Simulation summary

- PbSnSTe (C2/m), +0.5% uniaxial strain along [010]: revTPSS (remark: doubtful: the gap is so narrow that the bands may be crossed or inverted) calculated electronic band gap 0.1 eV
- HfSeTe, ultrathin sheet: DFT (r2SCAN) calculated electronic band gap 0.3 eV
- CrO3 (Ama2, no. 40): DFT (LDA) calculated electronic band gap 1.7 eV [observed: band gap 2.0 eV]
- WSiC2 (P3m1, no. 156), +2.4% biaxial strain in the (10-10) plane: DFT-PBEsol calculated electronic band gap 0.0 eV
- CaCuP (P6_3/mmc, no. 194), -1.5% biaxial strain in the (0001) plane: DFT-PBE calculated electronic band gap 0.0 eV [observed: CaCuP (hexagonal, planar Cu-P sheets, P63/mmc): optical gap 2.5 eV (film, optical transmission and reflection)]
- TiSiO4 (F-43m, no. 216): DFT-PBE calculated electronic band gap 4.0 eV
- HfSn3O8 (Cmmm, no. 65), -1.5% biaxial strain in the (001) plane: GW (G0W0@PBE) calculated electronic band gap 3.2 eV
- Al6PAs3Sb2 (Pmm2, no. 25), +2.4% uniaxial strain along [010]: HSE06@PBE calculated electronic band gap 1.3 eV